Computed values

Q: What does PBEsol give for LiCN (lithium cyanide) [Cc] (at a pressure of 0.5 GPa)?
A: The θD from the mean sound velocity is 295.5 K.

Task: estimate the HSE06 result for Ba2FeO5 [I4mm] (parallel spins).
Answer: net magnetic moment μ 0.25 μ_B/atom

Task: estimate the PBEsol result for HfMoZr4N6 [Pm] (-1.2% [001] uniaxial strain).
Answer: atomic volume 11.3 Å3/atom

Task: estimate the HSE06 result for W2CrSe4Te2 [P3m1] (-0.75% equibiaxial strain in (0001)).
Answer: computed energy gap 1.19 eV

Q: What does r2SCAN+rVV10 give for 2H-VTe2 [P63/mmc]?
A: The Hill-averaged shear modulus GH is 18.83 GPa, the Young's modulus (Voigt–Reuss–Hill average) is 47.53 GPa, the maximum local spin moment is 1.267 Bohr magnetons, the energy difference ΔE with respect to the octahedral 1T phase is 27.71 meV atom⁻¹ and the νH is 0.262.

Task: estimate the rev-vdW-DF2 result for LaAlSi2 [P-3m1].
Answer: atomic volume 21.8 Å3/atom
When it is measured, the volume is 21.80 Å³/atom (diffraction).

Q: What does MACE-MPA-0 (machine-learned potential) give for MnCu2TeO6 [R3]?
A: The Hill-averaged shear modulus GH is 19.34 GPa, the Young's modulus (Voigt–Reuss–Hill average) is 55.59 GPa, the elastic constant C11 is 196.5 GPa, the elastic constant C12 is 150.6 GPa, the elastic constant C13 is 105.4 GPa and the elastic constant C33 is 208.4 GPa.

Task: estimate the r2SCAN result for Cd5Se4Te [R3m].
Answer: mass density 5.545 g/cc, mean nearest-neighbour distance 2.672 angstrom, a 4.400 angstrom, unit-cell edge length c 53.88 angstrom and mean Cd-site bond distance (CN = 4) 2.696 angstrom

Task: estimate the r2SCAN result for BaSrCo2O6 [P-6m2].
Answer: N(E) within ~0.2 eV of EF 0.382 states/eV per atom, spin polarization near EF -99.97 %, maximum local spin moment 0.789 Bohr magnetons and E − E(P4/mmm) -124.9 meV atom⁻¹

Task: estimate the WC result for δ-vanadyl phosphate.
Answer: atomic volume 12.4 Å3/atom
When VPO5 (Pnma) is measured, the volume is 11.87 Å³/atom (diffraction).

Task: estimate the vdW-DF-C09 result for TaMnNi5Rh [Pmmm] (-0.8% [010] uniaxial strain).
Answer: net magnetic moment μ 0.53 μ_B/atom

Q: What does PBEsol give for Na2InBiBr6 [R3]?
A: The atomic volume is 33.2 Å3/atom.